When Fe3Sn in Pm-3m is calculated with DFT-LDA, the net magnetic moment μ is 1.58 μB per atom. In experiments on Fe3Sn (P63/mmc), the saturation moment per atom is 1.7 μB (single crystal, 2 K, SQUID magnetometry).

When NdZnAl in P-62m is calculated with v2-sregTM, the net magnetic moment μ is 1.26 μB per atom.

When NbCo3NiAg in R3m (at 6 GPa) is calculated with DFT-LDA, the net magnetic moment μ is 0.35 μB per atom.

We ran WC on Cl6GaRu in R-3 and found that its net magnetic moment μ is 0.11 μB per atom.

We ran SCAN+rVV10 on Fe3Ni2 in P4/mmm and found that its net magnetic moment μ is 1.92 μB per atom. In the lab, Fe0.6Ni0.4 (alloy, Fm-3m) shows a saturation moment per atom of 1.673 μB (5 K, SQUID magnetometry).

We ran vdW-DF-cx on MnZn in P4/mmm (remark: doubtful) and found that its net magnetic moment μ is 1.41 μB per atom.

When Ba6Cr3O14 in P3 (fixed Ba6Mo3O14 cell) is calculated with GGA-PBEsol, the net magnetic moment μ is 0.09 μB per atom.

When O3VZn in C2/c ((001)-layered antiferromagnetic order) is calculated with SOGGA, the net magnetic moment μ is 0.00 μB per atom.